compound, symmetry, case, method, remark, result, measured
monoclinic AlCl3, C2/m, (001) plane strained biaxially by -0.75%, PBE+D3(BJ), without LO-TO splitting, highest zone-center phonon frequency 447 cm-1, -
cubic MnTe2, Pa-3, -, DFT (LDA), -, net magnetic moment 0.36 μB/atom, -
monoclinic BiSbNb2Cl16, C2, uniaxial strain ε = +2% along [010], PBE+D3(BJ), -, computed band gap 1.57 eV, -
NaLaFeTaO6, F-43m, -, DFT-PBEsol, doubtful, spin polarisation near the Fermi level 4.67 %, -
ZrPtCo2Si4, Pm, at 8 GPa, DFT-PBEsol, -, volume 13.0 Å³/atom, -
rhombohedral AgSbTeSe, R3m, -, WC, -, computed band gap 0.00 eV, -
W2Mo3, Fmmm, -, DFT (LDA), -, density of states within about 0.2 eV of the Fermi level 0.551 states/eV per atom, -
C1b MnNiSb, -, -, DFT-PBEsol, without LO-TO splitting, highest zone-center phonon frequency 243 cm-1, -
hexagonal ZrSiC2, P6_3mc, -, DFT-PBE, -, hole mass (harmonic mean over directions) 1.004 m_e, -
tetragonal PdK2Cl4, P4/mmm, "+3.6% equibiaxial strain in (100), other strain components zero", hybrid DFT (HSE06), -, computed band gap 2.81 eV, "unstrained PdK2Cl4 (P4/mmm): optical gap 1.83 eV (single crystal, 8 K, optical absorption)"
ScCdInO4, R3m, +2.4% biaxial strain in the (0001) plane, DFT-PBEsol, -, "energy relative to the unstrained cell 11.88 meV/atom; mean in-plane stress, positive in tension 5.755 GPa", -
B1 CdTe, -, uniaxial strain ε = -2.25% along [110], PET-OMat-S (machine-learned potential), -, "energy relative to the unstrained cell 2.192 meV/atom; uniaxial stress, positive in tension -1.062 GPa", -
orthorhombic Ti2HfGeO8, Pmm2, -, DFT-PBEsol, -, lowest optical phonon at the zone centre (negative if imaginary) 38.05 cm⁻¹; mean electronic relative permittivity 5.370; long-wavelength refractive index (mean over directions) 2.317, -
hexagonal ReTiS4, P-6m2, pressure: 2 GPa, rev-vdW-DF2, -, volume 17.5 Å³/atom, -
rhombohedral ZnNiLa2S6, R-3, pressure: 2 GPa, DFT-PBE, -, density of states at the Fermi level 0.446 states/eV per atom, -
tetragonal TaZrC2, P4/mmm, -, DFT-PBEsol, -, formation energy -0.81 eV/atom, -